Crystal, Symmetry, Theory, Result, experiment
CrPa4O10, "P-1, no. 2", r2SCAN, "electrons per atom (filled shells, Cr 3d) 4.4; band centre from the Fermi level (filled shells, Cr 3d) -2.28 eV; electrons per atom (filled shells, Pa 6d) 1.4; band centre from the Fermi level (filled shells, Pa 6d) -6.84 eV; electrons per atom (filled shells, Pa 5f) 1.6; band centre from the Fermi level (filled shells, Pa 5f) -3.94 eV", -
TlCoScCl6, "C2, no. 5", r2SCAN+U+rVV10, "sizes of spin moments (with spin-orbit coupling, Co) 2.67 μB", -
BaRhIn3Sn, "Pmma, no. 51", r2SCAN, unscreened plasma energy of free electrons 3.32 eV; least unscreened plasma energy over polarisations 3.01 eV; lowest plasmon 11.65 eV; plasmonic quality −ε1/ε2 at 633 nm 0.12; sunlight absorbed by an opaque piece 42 %; daylight through a 10 nm film 21 %, -
Ba2Pd6AlB, R-3m, r2SCAN, states at the Fermi level 0.42 per eV per atom, -
C9H12N2O3, "P-1, no. 2", r2SCAN+rVV10, energy above hull 158 meV/atom; cohesive energy 4.77 eV/atom; density 1.49 g/cm³, -
MgRh2Sn4, "R-3m, no. 166", r2SCAN, elastic constant (C11) 124 GPa; elastic constant (C12) 64.7 GPa; elastic constant (C13) 55.8 GPa; elastic constant (C33) 126 GPa; elastic constant (C44) 34.4 GPa; elastic constant (C14) -5.5 GPa, -
Pr3AsS5Cl2, "Cc, no. 9", r2SCAN, elastic constant (C46) -5.1 GPa, -
Cr5S8, "C2/m, no. 12", r2SCAN, magnetisation 0.41 T; spin polarisation at Fermi level 99 %, -
Rb2CaThSe4, "P2/m, no. 10", r2SCAN+rVV10, distance to the next valence band 0.00 eV, -
Pt4Ag, "R-3m, no. 166", r2SCAN, mean interband ε2 from 800 to 2500 nm 54, -
SrAuGa2Al, "Imm2, no. 44", r2SCAN, unscreened plasma energy of free electrons 5.64 eV; least unscreened plasma energy over polarisations 5.25 eV; lowest plasmon 13.14 eV; plasmonic quality −ε1/ε2 at 633 nm 0.29; sunlight absorbed by an opaque piece 38 %; daylight through a 10 nm film 23 %, -
Ta2Pd3S8, Pbam, r2SCAN with spin–orbit coupling, valence spin splitting 0.00 meV; valence spin splitting coefficient α 0.00 eV Å; conduction spin splitting 0.00 meV; conduction spin splitting coefficient α 0.00 eV Å, -
Hf6BBi2, "P-62m, no. 189", r2SCAN, formation energy -0.32 eV/atom, -
BaCaPt10, "Pmmm, no. 47", r2SCAN, unscreened plasma energy of free electrons 4.59 eV; least unscreened plasma energy over polarisations 4.19 eV; lowest plasmon 22.82 eV; plasmonic quality −ε1/ε2 at 633 nm 0.35; sunlight absorbed by an opaque piece 33 %; daylight through a 10 nm film 21 %, -
Al, R-3m, r2SCAN, unscreened plasma energy of free electrons 11.69 eV; least unscreened plasma energy over polarisations 11.46 eV; lowest plasmon 16.03 eV; plasmonic quality −ε1/ε2 at 633 nm 3.2; sunlight absorbed by an opaque piece 8 %; daylight through a 10 nm film 8 %, Al (Fm-3m): plasma energy 12.3 eV (Drude fit to optical data)
C4H12Cl4Se2Te, "P2_1/c, no. 14", HSE06, calculated band gap 2.31 eV, -
CsMg2Zn2P3, "P-4m2, no. 115", r2SCAN shifted to the HSE06 gap, calculated onset above band gap 0.55 eV; onset of direct absorption at 10 per μm 3.17 eV; direct absorption at 589 nm 0.26 per μm; efficiency of an ideal solar cell 0.5 μm thick by direct absorption 12.4 %, -
MoSeS, "P-3m1, no. 164", r2SCAN+rVV10, field gradient Vzz (S) -5.49 ×10²¹ V/m²; field gradient's asymmetry (S) 0.00; quadrupole coupling size (S) 9.21 MHz; highest NQR line (S) 4.61 MHz, -
ScWMo, Imma, r2SCAN, mean interband ε2 from 800 to 2500 nm 45, -
La3SnO, Cmmm, r2SCAN+rVV10, absorption of a small sphere in water (400 to 700 nm) 21 μm²/μm³; absorption of a small sphere in water (700 to 1350 nm) 6.9 μm²/μm³, -
Ba2GaBiO, "P2_1/m, no. 11", r2SCAN shifted to the HSE06 gap with spin–orbit coupling, calculated onset above band gap 0.07 eV; onset of direct absorption at 10 per μm 1.36 eV; direct absorption at 589 nm 39 per μm; efficiency of an ideal solar cell 0.5 μm thick by direct absorption 10.9 %, -
ZnSbI, Cmcm, r2SCAN+rVV10, calculated least direct gap 0.78 eV; calculated band gap with spin-orbit coupling 0.70 eV, -
Be2I3Cl, "Cm, no. 8", r2SCAN+rVV10, distance to the next valence band 0.20 eV, -
La2IrO5, "I4/m, no. 87", r2SCAN, volume 15.0 Å³/atom, -